crystal & space group & case & method & remark & result & experiment \\
\hline
AlGa4P3As2 & Imm2, no. 44 & - & DFT-r2SCAN & - & bulk modulus B 82 GPa & - \\
Sn2GeO3 & C2/c, no. 15 & - & DFT-r2SCAN & - & formation energy per atom -0.96 eV/atom & - \\
Ni6CuAgAl4 & I4/mmm & - & DFT-HSE06 & - & computed band gap Eg 0.00 eV & - \\
C9H4ClN3S2 & P21/c, no. 14 & - & HSE06+D3 & - & V/N 13.2 Å3/atom & - \\
Mg2Si2SbPAs2 & P1, no. 1 & - & DFT-PBEsol & - & V/N 24.0 Å3/atom & - \\
NbWCd2N4 & P-6m2, no. 187 & at 10 GPa & DFT-r2SCAN & - & reflectivity at 589 nm 32.53 %; index of refraction n for 589 nm light 3.457; index of refraction n for 193 nm light 2.949; extinction coefficient at 193 nm 2.255 & - \\
Cd2Cu2Ba2Te5 & P1, no. 1 & at 1 GPa & DFT-HSE06 & - & computed direct gap Eg,dir 1.795 eV; harmonic average of the effective mass of holes over crystal directions 0.370 mₑ & - \\
Ir2Mg4YSr & Amm2, no. 38 & - & DFT-HSE06 & - & computed band gap Eg 0.00 eV & - \\
orthorhombic BaSi2 & Pnma & +1.2% biaxial strain in the (100) plane & MACE-MPA-0+D3(BJ) (machine-learned potential) & - & energy difference ΔE with respect to the unstrained lattice 1.861 meV/atom; direction-averaged in-plane stress σip (positive for tension) 0.861 GPa & - \\
Nb2La2SiO9 & C2/m, no. 12 & - & DFT-r2SCAN & doubtful: two programs disagree under PBEsol & effective mass of electrons 2.37 mₑ & - \\
CuAgCo4 & Amm2, no. 38 & - & WC & - & density of states within about 0.2 eV of the Fermi energy 1.032 states/eV per atom; spin polarization near the Fermi level -68.72 %; largest local magnetic moment (spin contribution) 1.759 Bohr magnetons & - \\
dicalcium aluminate & Ima2, no. 46 & at 8 GPa & vdW-DF-C09 & - & computed direct gap Eg,dir 3.912 eV & - \\
Mn5ZnGa4 & P4/mmm & +1.6% biaxial strain in the (001) plane & DFT-PBEsol & doubtful & energy difference ΔE with respect to the unstrained lattice 3.639 meV/atom & - \\
ZrHf3O8 & I-42m, no. 121 & +2% biaxial strain parallel to (001) & DFT-r2SCAN & - & lattice constant a 5.168 angstrom; lattice constant c 10.34 angstrom; density 9.078 g/cm3; average nearest-neighbour interatomic distance 2.080 angstrom; shortest Zr nearest-neighbour distance 2.094 angstrom; longest center-to-vertex distance in the Zr coordination polyhedron 2.094 angstrom & - \\
ZrSnPtSe6 & P3m1 & - & HSE03 & - & computed band gap Eg 0.36 eV & - \\
Ta2N & P-31m & +1.2% uniaxial strain along [1-100] & HSE12 & - & computed band gap Eg 0.00 eV & unstrained Ta2N (hexagonal, P63/mmc): band gap = 0 eV (metallic, no gap) \\
In3Cu3Pd4Ni2 & P3m1, no. 156 & - & revTPSS & doubtful: it includes the strain energy of another functional's geometry & formation energy per atom -0.21 eV/atom & - \\
W2Fe3As & P63/mmc & on the lattice of W2Fe3P & GAM & - & computed band gap Eg 0.00 eV & - \\
AlNi4Hf2Mg & P-3m1, no. 164 & +1% biaxial strain parallel to (10-10) & DFT-PBEsol & - & density of states within about 0.2 eV of the Fermi energy 0.629 states/eV per atom; energy difference ΔE with respect to the unstrained lattice 1.897 meV/atom; direction-averaged in-plane stress σip (positive for tension) 2.239 GPa & - \\
Ni2PdWGe2 & P4mm, no. 99 & - & DFT-PBEsol & - & V/N 13.4 Å3/atom & - \\
Cd5ZnS2Te4 & P3m1, no. 156 & - & DFT-PBEsol & without LO-TO splitting & highest optical phonon frequency at Γ 302 cm^-1 & - \\
ferrocene (C10H10Fe) & P21/c, no. 14 & at 4 GPa & rVV10 & without LO-TO splitting & highest optical phonon frequency at Γ 3219 cm^-1 & C10H10Fe (P21/c) at ambient pressure: highest zone-centre phonon = 3105 cm⁻¹ (powder, 295 K, FTIR in KBr pellet) \\
gallium antimonate & C2/m, no. 12 & +0.75% [010]/[001] shear strain & DFT-r2SCAN & - & effective mass of electrons 0.25 mₑ & - \\
Pt5Rh & Cmmm, no. 65 & - & DFT-r2SCAN & - & density of states within about 0.2 eV of the Fermi energy 1.779 states/eV per atom; Voigt–Reuss–Hill shear modulus 71.21 GPa; aggregate Young's modulus Y (VRH) 196.5 GPa; Poisson's ratio from the Hill-averaged bulk and shear moduli 0.380; polycrystalline longitudinal elastic wave velocity vl 4.305 km/s; polycrystalline shear wave velocity 1.894 km/s & - \\
InAuSe2 & R-3m, no. 166 & - & DFT-r2SCAN & - & Voigt–Reuss–Hill shear modulus 9.82 GPa; aggregate Young's modulus Y (VRH) 27.82 GPa; C11 63.31 GPa; C12 30.32 GPa; C13 44.36 GPa & - \\
IrLa2Ba & R-3m, no. 166 & +0.5% biaxial strain parallel to (0001) & r²SCAN+SOC & - & V/N 41.7 Å3/atom & - \\
In2Al4As5Sb & P3m1 & +1% biaxial strain in the (0001) plane & rSCAN & - & effective mass of electrons 0.10 mₑ & - \\
ScB4As5 & I-4, no. 82 & - & GFN1-xTB (tight binding) & - & bulk modulus B 144 GPa & - \\
C24H12B2N4S4 & P-1 & at 0.5 GPa & DD-r²SCANH & doubtful: the k-mesh, or the interpolation on it, may be too coarse & computed band gap Eg 1.49 eV & - \\
Ga4Te2SeS & Pm & - & HSE06+D3 & - & computed direct gap Eg,dir 1.200 eV & - \\
NiCo2Fe3Mn6 & Cm, no. 8 & +0.5% biaxial strain parallel to (001) & DFT-r2SCAN & - & longest center-to-vertex distance in the Ni coordination polyhedron 2.474 angstrom; perpendicular strain ε⊥ along the (001) normal -0.409 % & - \\
GaFe5 & C2/m, no. 12 & ferromagnetic & MS0 & - & density of states within about 0.2 eV of the Fermi energy 0.484 states/eV per atom; spin polarization near the Fermi level 19.38 %; largest local magnetic moment (spin contribution) 2.404 Bohr magnetons & - \\